Simulation summary

We ran r2SCAN on Na2MnO3 (space group C2/m, no. 12) and found that its highest magnetic moment on any atom is 2.54 Bohr magnetons, its magnetic polarization J is 0.00 T and its energetic preference for ferromagnetism over the lowest-lying alternative ordering is -25 meV per magnetic atom.
We ran r2SCAN on Gd2NH3 (space group P-3m1, no. 164) and found that its highest magnetic moment on any atom is 6.82 Bohr magnetons, its magnetic polarization J is 2.49 T, its Fermi-level spin polarization magnitude is 100 % and its energetic preference for ferromagnetism over the lowest-lying alternative ordering is 1 meV per magnetic atom.
When BeV2F6 (space group P2_1, no. 4) is calculated with r2SCAN+U, the highest magnetic moment on any atom is 2.25 Bohr magnetons, the magnetic polarization J is 0.00 T and the energetic preference for ferromagnetism over the lowest-lying alternative ordering is -9.5 meV per magnetic atom.
When Mg2MnO3 (space group P2/c) is calculated with HSE06, the highest magnetic moment on any atom is 4.22 Bohr magnetons, the magnetic polarization J is 0.00 T and the energetic preference for ferromagnetism over the lowest-lying alternative ordering is -64 meV per magnetic atom.
We ran r2SCAN on K2MnSnP (space group P-42m) and found that its highest magnetic moment on any atom is 4.07 Bohr magnetons, its magnetic polarization J is 0.00 T and its energetic preference for ferromagnetism over the lowest-lying alternative ordering is -358 meV per magnetic atom.
When CaMnCu3Ge3 (space group P4/nmm) is calculated with r2SCAN+rVV10, the highest magnetic moment on any atom is 3.91 Bohr magnetons, the magnetic polarization J is 0.00 T, the Fermi-level spin polarization magnitude is 0.0 % and the energetic preference for ferromagnetism over the lowest-lying alternative ordering is -43 meV per magnetic atom.
We ran r2SCAN on ZnVO3 (space group Cmcm, no. 63) (remark: the magnetic order is undecided) and found that its highest magnetic moment on any atom is 0.72 Bohr magnetons, its magnetic polarization J is 0.17 T and its energetic preference for ferromagnetism over the lowest-lying alternative ordering is 0.0 meV per magnetic atom.
We ran r2SCAN on CuMgGaO4 (space group Imma, no. 74) and found that its highest magnetic moment on any atom is 1.01 Bohr magnetons, its magnetic polarization J is 0.00 T and its energetic preference for ferromagnetism over the lowest-lying alternative ordering is -39 meV per magnetic atom.
When Hf3Co4NiB2 (space group P4/mbm, no. 127) is calculated with r2SCAN, the highest magnetic moment on any atom is 1.03 Bohr magnetons, the magnetic polarization J is 0.30 T, the Fermi-level spin polarization magnitude is 74 % and the energetic preference for ferromagnetism over the lowest-lying alternative ordering is 22 meV per magnetic atom.
When NiCr2S4 (space group I41md) is calculated with r2SCAN, the highest magnetic moment on any atom is 2.67 Bohr magnetons and the magnetic polarization J is 0.39 T. In the lab, NiCr2S4 (monoclinic, C2/m) shows an ordered moment of 2 μB (for Cr, neutron diffraction).
We ran r2SCAN on RbCo5In6 (space group P6/mmm) and found that its highest magnetic moment on any atom is 2.08 Bohr magnetons, its magnetic polarization J is 0.40 T, its Fermi-level spin polarization magnitude is 16 % and its energetic preference for ferromagnetism over the lowest-lying alternative ordering is 9 meV per magnetic atom.
We ran r2SCAN on Y2PtSi2 (space group P6_3/mmc, no. 194) and found that its highest magnetic moment on any atom is 0.09 Bohr magnetons, its magnetic polarization J is 0.05 T, its Fermi-level spin polarization magnitude is 17 % and its energetic preference for ferromagnetism over the lowest-lying alternative ordering is 8 meV per magnetic atom.
When Li4Fe5(PO4)6 (space group Pc) is calculated with r2SCAN+U (remark: the magnetic order is undecided), the highest magnetic moment on any atom is 4.03 Bohr magnetons, the magnetic polarization J is 0.10 T and the energetic preference for ferromagnetism over the lowest-lying alternative ordering is -13 meV per magnetic atom.
We ran PBE on Nb6Mn6Ge (space group R-3m, no. 166) and found that its highest magnetic moment on any atom is 1.38 Bohr magnetons, its magnetic polarization J is 0.00 T, its Fermi-level spin polarization magnitude is 0.0 % and its energetic preference for ferromagnetism over the lowest-lying alternative ordering is -11 meV per magnetic atom.
We ran r2SCAN+U on Li2CrF6 (space group P2_1/c, no. 14) (remark: the magnetic order is undecided) and found that its highest magnetic moment on any atom is 1.64 Bohr magnetons, its magnetic polarization J is 0.25 T and its energetic preference for ferromagnetism over the lowest-lying alternative ordering is 0.0 meV per magnetic atom.
When Cs2Rb2IrO4 (space group C2/m, no. 12) is calculated with r2SCAN, the highest magnetic moment on any atom is 1.16 Bohr magnetons, the magnetic polarization J is 0.00 T and the energetic preference for ferromagnetism over the lowest-lying alternative ordering is -5 meV per magnetic atom.
When BaV3Sb5 (space group Cmmm, no. 65) is calculated with r2SCAN, the highest magnetic moment on any atom is 1.64 Bohr magnetons, the magnetic polarization J is 0.08 T, the Fermi-level spin polarization magnitude is 43 % and the energetic preference for ferromagnetism over the lowest-lying alternative ordering is -78 meV per magnetic atom.
When KNiSn2O6 (space group C2/m) is calculated with r2SCAN (remark: the magnetic order is undecided), the highest magnetic moment on any atom is 1.63 Bohr magnetons, the magnetic polarization J is 0.07 T and the energetic preference for ferromagnetism over the lowest-lying alternative ordering is 0.0 meV per magnetic atom.
We ran r2SCAN on CsFeO2 (space group I-42d) and found that its highest magnetic moment on any atom is 3.48 Bohr magnetons, its magnetic polarization J is 0.00 T and its energetic preference for ferromagnetism over the lowest-lying alternative ordering is -488 meV per magnetic atom. As measured, CsFeO2 (Pbca) has an ordered moment of 3.9 μB (for Fe, neutron powder diffraction).
When AcMnGe (space group Pnma, no. 62) is calculated with r2SCAN, the highest magnetic moment on any atom is 3.96 Bohr magnetons, the magnetic polarization J is 0.00 T, the Fermi-level spin polarization magnitude is 0.0 % and the energetic preference for ferromagnetism over the lowest-lying alternative ordering is -89 meV per magnetic atom.
When Rb2CrF4 (space group Cmce, no. 64) is calculated with r2SCAN+U (remark: the magnetic order is undecided), the highest magnetic moment on any atom is 3.10 Bohr magnetons, the magnetic polarization J is 0.37 T and the energetic preference for ferromagnetism over the lowest-lying alternative ordering is 0.0 meV per magnetic atom.
We ran r2SCAN on CrFe2SnGe2 (space group Amm2, no. 38) and found that its highest magnetic moment on any atom is 2.19 Bohr magnetons, its magnetic polarization J is 0.73 T, its Fermi-level spin polarization magnitude is 9 % and its energetic preference for ferromagnetism over the lowest-lying alternative ordering is 17 meV per magnetic atom.
We ran r2SCAN+U+rVV10 on KMnO2 (space group C2/m, no. 12) and found that its highest magnetic moment on any atom is 3.33 Bohr magnetons, its magnetic polarization J is 0.00 T and its energetic preference for ferromagnetism over the lowest-lying alternative ordering is -43 meV per magnetic atom.
We ran r2SCAN on GdOs3B2 (space group P6/mmm, no. 191) and found that its highest magnetic moment on any atom is 7.08 Bohr magnetons, its magnetic polarization J is 0.97 T, its Fermi-level spin polarization magnitude is 5 % and its energetic preference for ferromagnetism over the lowest-lying alternative ordering is 15 meV per magnetic atom.
When Ba2VSi2O7Br (space group P4bm, no. 100) is calculated with r2SCAN+U, the highest magnetic moment on any atom is 1.52 Bohr magnetons, the magnetic polarization J is 0.00 T and the energetic preference for ferromagnetism over the lowest-lying alternative ordering is -4 meV per magnetic atom.
We ran r2SCAN on RbCrSe2 (space group R3m) and found that its highest magnetic moment on any atom is 3.01 Bohr magnetons, its magnetic polarization J is 0.35 T and its energetic preference for ferromagnetism over the lowest-lying alternative ordering is 0.0 meV per magnetic atom.
We ran r2SCAN on Fe2Ni3Pt3 (space group Pmmm, no. 47) and found that its highest magnetic moment on any atom is 3.41 Bohr magnetons, its magnetic polarization J is 1.17 T, its Fermi-level spin polarization magnitude is 52 % and its energetic preference for ferromagnetism over the lowest-lying alternative ordering is 65 meV per magnetic atom.
When FeAu3Zn2 (space group P-3m1, no. 164) is calculated with PBE, the highest magnetic moment on any atom is 2.99 Bohr magnetons, the magnetic polarization J is 0.00 T, the Fermi-level spin polarization magnitude is 0.0 % and the energetic preference for ferromagnetism over the lowest-lying alternative ordering is -19 meV per magnetic atom.
We ran PBE+U on FeCl3 (space group R-3, no. 148) and found that its highest magnetic moment on any atom is 3.96 Bohr magnetons, its magnetic polarization J is 0.00 T and its energetic preference for ferromagnetism over the lowest-lying alternative ordering is -5 meV per magnetic atom. Experiment gives FeCl3 (rhombohedral) an ordered moment of 4.3 μB (for Fe, neutron diffraction).
When Ca2U2N5 (space group Cmcm, no. 63) is calculated with r2SCAN, the highest magnetic moment on any atom is 0.84 Bohr magnetons, the magnetic polarization J is 0.00 T and the energetic preference for ferromagnetism over the lowest-lying alternative ordering is -2 meV per magnetic atom.
We ran r2SCAN+rVV10 on Ni4SiSe2 (space group P2_1/m, no. 11) (remark: the magnetic order is undecided) and found that its highest magnetic moment on any atom is 0.68 Bohr magnetons, its magnetic polarization J is 0.01 T and its Fermi-level spin polarization magnitude is 6 %.
When FeCrF7 (space group Imma, no. 74) is calculated with r2SCAN+U, the highest magnetic moment on any atom is 4.08 Bohr magnetons, the magnetic polarization J is 0.00 T and the energetic preference for ferromagnetism over the lowest-lying alternative ordering is -31 meV per magnetic atom.